Q: What does DFT (PBEsol) give for tetragonal CuIn4 [I4_1/a]?
A: The density is 7.793 g/cm³, the mean distance to the nearest neighbour is 2.722 Å, the lattice constant a is 6.013 Å, the lattice constant c is 12.32 Å and the mean distance from the Cu site to its 8 nearest neighbours is 2.731 Å.

Task: estimate the r2SCAN meta-GGA result for Ba2HfSe4 [I4/mmm].
Answer: density 5.858 g/cm³, mean distance to the nearest neighbour 2.785 Å, lattice constant a 5.153 Å, lattice constant c 16.42 Å and mean distance from the Hf site to its 6 nearest neighbours 2.613 Å

Q: What does r2SCAN+D3(BJ) give for orthorhombic Cu2MgO4Zn [Pmm2]?
A: The density is 5.515 g/cm³, the mean distance to the nearest neighbour is 1.972 Å, the lattice constant a is 3.780 Å, the lattice constant b is 4.019 Å, the lattice constant c is 5.565 Å and the mean distance from the Cu site to its 5 nearest neighbours is 2.056 Å.

Task: estimate the DFT (PBEsol) result for rock salt zirconium(III) nitride [Fm-3m].
Answer: density 7.399 g/cm³, mean distance to the nearest neighbour 2.277 Å, lattice constant a 4.554 Å and mean distance from the Zr site to its 6 nearest neighbours 2.277 Å
In experiments on it, the density is 7.35 g/cm³ (cubic, theoretical density) and a = 4.575 Å.

Task: estimate the r2SCAN meta-GGA result for hexagonal LaPd [P6_3/mmc].
Answer: density 7.579 g/cm³, mean distance to the nearest neighbour 2.962 Å, lattice constant a 4.640 Å, lattice constant c 5.766 Å and mean distance from the Pd site to its 8 nearest neighbours 3.002 Å

Q: What does r2SCAN meta-GGA give for tetragonal AsBi2Ga3 [P4/mmm]?
A: The density is 8.358 g/cm³, the mean distance to the nearest neighbour is 3.020 Å, the lattice constant a is 3.473 Å, the lattice constant c is 11.56 Å and the mean distance from the As site to its 8 nearest neighbours is 2.841 Å.

Task: estimate the DFT (PBEsol) result for monoclinic CoGe4PdPt6 [Pm].
Answer: density 15.27 g/cm³, mean distance to the nearest neighbour 2.462 Å, lattice constant a 5.863 Å, lattice constant b 3.940 Å, lattice constant c 7.658 Å and β of the conventional cell 90.88 °

Task: estimate the r2SCAN meta-GGA result for Ba2PtNi3 [R-3m].
Answer: density 9.541 g/cm³, mean distance to the nearest neighbour 2.843 Å, lattice constant a 5.450 Å, lattice constant c 13.11 Å and mean distance from the Ba site to its 16 nearest neighbours 3.212 Å